## W2ReRh3 (space group P2/m)
r2SCAN results
formation energy from the elements: -0.16 eV per atom

## Dy5Lu3Ir2In2 (space group F-43m)
r2SCAN results
calculated density: 10.55 g/cc
density of states at the Fermi energy: 0.49 per eV per atom

## MgZr2O5 (space group Cmcm)
HSE06 results
HSE06-calculated position of the strongest infrared absorption line: 534 cm-1
HSE06 integrated intensity of the strongest infrared band: 1530 km/mol per formula unit
total IR intensity per unit volume (HSE06): 76.83 km/mol per Å³
fraction of the total IR intensity in the strongest line (HSE06): 19 %
HSE06 maximum zone-center phonon frequency without the non-analytical term correction: 736 cm-1

## CaRhO3 (space group Pbam)
r2SCAN results
calculated density: 5.62 g/cc
signed distance to the hull of all other phases (positive above): 108 meV atom⁻¹
atomisation energy per atom: 5.02 eV per atom
density of states at the Fermi energy: 0.40 per eV per atom

## MoGa6Al7Sb6As7N (space group R3)
r2SCAN+rVV10 results
remark: the magnetic order is undecided
largest atom-resolved magnetic moment: 1.68 Bohr magnetons
Js: 0.05 T
energetic preference for ferromagnetism over the lowest-lying alternative ordering: 0.0 meV per magnetic atom

## Ti2Nb4N3Cl5F (space group P-1)
r2SCAN+D4 results
modulus of rigidity: 18 GPa
Young's modulus E: 49 GPa

## KBa2LaPd4 (space group P2_1/m)
r2SCAN results
computed bandgap energy: 0.00 eV

## Mo9Tc11Zn3Si37 (space group P4mm), no spin
r2SCAN results
volume per atom: 13.1 Å³ per atom

## Sc2Te3 (space group R-3m)
r2SCAN+rVV10 results
volume per atom: 30.0 Å³ per atom
lab value: Sc2Te3 (Fddd): volume 29.41 Å³/atom (298 K, diffraction)

## NaSr4GaAs2Te3 (space group P2/m)
r2SCAN+rVV10 results
calculated density: 4.63 g/cc
atomisation energy per atom: 3.79 eV per atom

## perovskite YGaO3
r2SCANh results
net magnetization: 0.00 μB/atom

## (100)-oriented Ba3Pb2O3 surface (space group Cmcm)
r2SCAN results
remark: on the BaO side of (100), nearest to Ba and O
r2SCAN H2* dissociation barrier: 0.14 eV
dissociative adsorption barrier of gas-phase H2 (r2SCAN): 0.05 eV
H2 dissociation TS energy (r2SCAN): 0.05 eV

## Ac2O3 (space group P42/nmc), (101) surface
r2SCAN results
ionization energy (IE) calculated with a semilocal XC functional: 4.82 eV
electron affinity (semilocal DFT): 2.10 eV

## Ag11V12O36 (space group C2)
r2SCAN results
volume per atom: 14.5 Å³ per atom

## Ba7Bi2V6O25 (space group P1), element: O, temperature: 1200, vacancies: 2
PET-MAD corrected by r2SCAN, by classical dynamics results
log10 O self-diffusivity (or upper limit) in MD simulations with a DFT-corrected force field at T = 1200 K and 2% O-site vacancy concentration: -6.42 cm²/s
logarithm of the oxygen ion conductivity (or its upper limit) at 1200 K with 2% vacancies on the oxygen sublattice: -0.86 log₁₀ of S/cm
activation energy for O diffusion with 2% O vacancies from MD with a DFT-corrected potential: 0.56 eV

## (0001)-oriented NaRhS2 surface (space group R-3m)
r2SCAN results
γ_surf: 0.67 J/m2